* Ti-Mo-Al compound Ti4MoAl3 (Cm, monoclinic), -3% biaxial strain in (100), no Poisson relaxation: PBEsol DOS near E_F (about ±0.2 eV) 0.752 states/eV per atom, E(ε) − E(0) 30.94 meV atom⁻¹, average in-plane stress (tensile positive) -10.64 GPa
* TiN (Fm-3m), on the lattice of ZrN: r2SCAN DOS near E_F (about ±0.2 eV) 0.592 states/eV per atom, mean Fermi velocity ⟨v_F⟩ 5.445 10⁵ m/s
* TiVS2Se2 (P3m1): PBE (remark: doubtful) DOS near E_F (about ±0.2 eV) 0.276 states/eV per atom, spin polarization near E_F -33.86 %
* KCrF3 (Pm-3m): PBE DOS near E_F (about ±0.2 eV) 0.188 states/eV per atom, spin polarization near E_F 100 %, largest on-site spin moment 4.063 Bohr magnetons [lab value: KCrF3 (monoclinic perovskite (I112/m), C2/m): ordered moment = 3.34 μB (for Cr, 10 K, neutron powder diffraction)]
* Ru-Ir compound RuIr (P4/mmm, tetragonal): r2SCAN DOS near E_F (about ±0.2 eV) 0.882 states/eV per atom, mean Fermi velocity ⟨v_F⟩ 6.984 10⁵ m/s
* Sc-Ru-Zn-Ga compound Sc4RuZnGa2 (R-3m, rhombohedral), uniaxial strain ε = -0.75% along [0001]: PBEsol DOS near E_F (about ±0.2 eV) 0.477 states/eV per atom, E(ε) − E(0) 0.699 meV atom⁻¹, uniaxial tensile stress (negative in compression) -1.522 GPa
* Ru-Pt compound Ru3Pt (Pm-3m, cubic), at the lattice parameters of Fe3Pt: rSCAN DOS near E_F (about ±0.2 eV) 0.880 states/eV per atom, mean Fermi velocity ⟨v_F⟩ 6.838 10⁵ m/s
* Pt-Pb compound PtPb4 (Ccce, orthorhombic): r2SCAN DOS near E_F (about ±0.2 eV) 0.441 states/eV per atom
* ordered Hf0.25Ti0.75N (P4/mmm, tetragonal), ε_biax = +1% in the (001) plane: revPBE DOS near E_F (about ±0.2 eV) 0.428 states/eV per atom
* Ru2Si (ruthenium silicide) (P-62m, hexagonal): PBEsol DOS near E_F (about ±0.2 eV) 0.730 states/eV per atom
* ordered WGe0.5Si1.5 (Cm, monoclinic): r²SCAN+rVV10 DOS near E_F (about ±0.2 eV) 0.080 states/eV per atom
* NiBi2S2Te2, atomically thin sheet: PBEsol DOS near E_F (about ±0.2 eV) 0.344 states/eV per atom, spin polarization near E_F -12.12 %, largest on-site spin moment 1.024 Bohr magnetons
* LiB (lithium boride) (P63/mmc, hexagonal), shear strain of +6.75% between the [0001] and [1-100] directions: PBEsol DOS near E_F (about ±0.2 eV) 0.143 states/eV per atom, E(ε) − E(0) 1.125 meV atom⁻¹, shear component of the stress tensor 0.477 GPa
* Pb2NbZrO6 (lead niobium zirconium oxide) (P4/mmm, tetragonal), -4.5% biaxial strain in (001), no Poisson relaxation: PBE DOS near E_F (about ±0.2 eV) 0.323 states/eV per atom, E(ε) − E(0) 84.41 meV atom⁻¹, average in-plane stress (tensile positive) -23.72 GPa
* Y2MnNiO6 (P-6m2): r2SCAN (remark: doubtful) DOS near E_F (about ±0.2 eV) 0.186 states/eV per atom, spin polarization near E_F -15.03 %
* ordered FeS0.75Te0.25 (P4mm, tetragonal): vdW-DF DOS near E_F (about ±0.2 eV) 0.627 states/eV per atom, largest on-site spin moment 0.038 Bohr magnetons
* Hg2PbSnS4 (mercury lead tin sulfide) (Cmmm, orthorhombic): r²SCAN+SOC DOS near E_F (about ±0.2 eV) 0.236 states/eV per atom
* HfP (hafnium phosphide) (P63/mmc, hexagonal): PBEsol DOS near E_F (about ±0.2 eV) 0.540 states/eV per atom, mean Fermi velocity ⟨v_F⟩ 4.433 10⁵ m/s
* FeCoPd (P3m1), -1% uniaxial strain along [0001]: AM05 DOS near E_F (about ±0.2 eV) 1.188 states/eV per atom, mean Fermi velocity ⟨v_F⟩ 2.380 10⁵ m/s, spin polarization near E_F -71.28 %, largest on-site spin moment 2.697 Bohr magnetons
* hexagonal close-packed Ir: PBE DOS near E_F (about ±0.2 eV) 1.163 states/eV per atom, mean Fermi velocity ⟨v_F⟩ 5.473 10⁵ m/s, Hill shear modulus 152.2 GPa, Young's modulus E in the Hill approximation 399.8 GPa, elastic stiffness constant C11 619.1 GPa, elastic stiffness constant C12 208.6 GPa [lab value: Ir (Fm-3m): Young's modulus = 524 GPa (bulk value); Ir (fcc, Fm-3m): shear modulus = 210 GPa]
* HfTiN (Cmmm): rev-vdW-DF2 DOS near E_F (about ±0.2 eV) 0.449 states/eV per atom
* TaTi2CoSi4 (tantalum titanium cobalt silicide) (Pmmm, orthorhombic): PBE DOS near E_F (about ±0.2 eV) 0.848 states/eV per atom
* Mn-Ni-Zn compound MnNi2Zn (Pmmm, orthorhombic), shear strain of +3% between the [010] and [100] directions: PBE DOS near E_F (about ±0.2 eV) 0.443 states/eV per atom, mean Fermi velocity ⟨v_F⟩ 4.503 10⁵ m/s, spin polarization near E_F 4.57 %, largest on-site spin moment 3.310 Bohr magnetons, E(ε) − E(0) 3.966 meV atom⁻¹, shear component of the stress tensor 3.499 GPa
* Si2CGe (P3m1), +2.4% uniaxial strain along [11-20], other dimensions held: LDA DOS near E_F (about ±0.2 eV) 0.165 states/eV per atom
* Ta-W-Co compound TaWCo6 (P-6m2, hexagonal): r2SCAN DOS near E_F (about ±0.2 eV) 0.902 states/eV per atom
* Fe-Co-Ni compound Fe2CoNi (Pmmm, orthorhombic), ε_biax = +1% in the (100) plane: PBEsol DOS near E_F (about ±0.2 eV) 1.045 states/eV per atom, mean Fermi velocity ⟨v_F⟩ 2.917 10⁵ m/s, spin polarization near E_F -47.33 %, largest on-site spin moment 2.511 Bohr magnetons, E(ε) − E(0) 2.424 meV atom⁻¹, average in-plane stress (tensile positive) 3.773 GPa
* hcp Os, ε_biax = +1.5% in the (0001) plane: PBEsol DOS near E_F (about ±0.2 eV) 0.584 states/eV per atom, mean Fermi velocity ⟨v_F⟩ 7.787 10⁵ m/s, E(ε) − E(0) 16.91 meV atom⁻¹, average in-plane stress (tensile positive) 12.42 GPa
* Sr2TiLaO6 (strontium titanium lanthanum oxide) (Fm-3m, cubic): LDA DOS near E_F (about ±0.2 eV) 0.697 states/eV per atom
* Ti2TaPd3Ge3 (titanium tantalum palladium germanide) (Amm2, orthorhombic), +3% biaxial strain in (100), no Poisson relaxation: PBEsol DOS near E_F (about ±0.2 eV) 0.569 states/eV per atom
* bct In, P = 1 GPa: WC DOS near E_F (about ±0.2 eV) 0.438 states/eV per atom, mean Fermi velocity ⟨v_F⟩ 15.49 10⁵ m/s, unscreened plasma energy averaged over polarisation directions 10.92 eV, Drude ħω_p (ab-plane component) 11.11 eV, unscreened plasma frequency along c 10.55 eV, orientation-averaged ρλ product 6.855 10⁻¹⁶ Ω m² [lab value: In (I4/mmm) at ambient pressure: plasma energy = 10.9 eV (unrestricted Drude plus two-Lorentz fit)]
* ordered AgSn0.5Si0.5 (Pmn21, orthorhombic): PBE DOS near E_F (about ±0.2 eV) 0.387 states/eV per atom
* WPt2 (Immm): PBEsol DOS near E_F (about ±0.2 eV) 0.548 states/eV per atom, mean Fermi velocity ⟨v_F⟩ 5.708 10⁵ m/s